Calculated properties

pyrochlore Gd2Mo2O7
functional: r2SCAN
remark: the magnetic order is undecided
maximum atomic magnetic moment μ_max: 6.85 μB
μ0M: 1.51 T
absolute DOS spin polarization at EF: 100 %
ferromagnetic stabilization energy relative to the lowest competing magnetic order: 0.0 meV per magnetic atom
lab value: ordered moment 5.7 μB (pyrochlore, for Gd, saturation value, neutron diffraction), saturation moment per atom 1.436 μB (cubic pyrochlore, powder, 2.5 K, magnetisation)

K2SrSnSe4 in I-42m
functional: HSE06+D3
theoretical VBM–CBM gap: 2.87 eV

Sr3MoN4 in Pbca, (021) surface
functional: r2SCAN
ionization energy: 2.91 eV

Hg2CdTe3 in Cc
functional: r2SCAN+rVV10
mean atomic volume: 34.7 Å^3/atom